First-principles data

At the DFT (PBE) level, NiAs-type VP (P63/mmc) shows a D(E) averaged from about 0.2 eV below to about 0.2 eV above E_F of 0.647 states/eV per atom and an average Fermi velocity of 2.298 10⁵ m/s. According to DFT (PBE), Al2Sn (Fm-3m) (on the lattice of Mg2Sn) has an average Fermi velocity of 7.853 10⁵ m/s. In the lab, SiC (F-43m) shows a volume of 10.35 Å³/atom (diffraction). At the DFT (PBE) level, 3C-SiC (F-43m) shows a cell volume per atom of 10.5 A^3/atom. According to DFT (PBE), InBN2 (P-4m2, #115) has an elastic stiffness coefficient c13 of 141.5 GPa, an elastic stiffness coefficient c33 of 407.4 GPa, an elastic stiffness coefficient c44 of 112.8 GPa, a Poisson's ratio from the Hill-averaged bulk and shear moduli of 0.273, a longitudinal acoustic velocity (polycrystalline average) of 7.477 km s⁻¹ and a polycrystalline shear wave velocity of 4.180 km s⁻¹. Measurements on unstrained Si (Fd-3m) find a smallest direct gap of 3.3 eV (298 K). According to DFT (r2SCAN), hexagonal diamond silicon (P63/mmc, #194) (under uniaxial strain of +1.5% in the [11-20] direction) has a calculated minimum direct band gap of 1.177 eV. At the r²SCAN+rVV10 level, NiAs-type nickel(II) telluride (P63/mmc, #194) shows a calculated band gap E_g of 0.00 eV. At the HSEsol level, Al2PAs (P-4m2, #115) ((001) in-plane biaxial strain of +4.5%) shows a calculated minimum direct band gap of 1.609 eV. According to LDA (VWN), cubic boron arsenide ((001) in-plane biaxial strain of +1%) has a hole effective mass m_h* harmonically averaged over directions of 0.226 m0.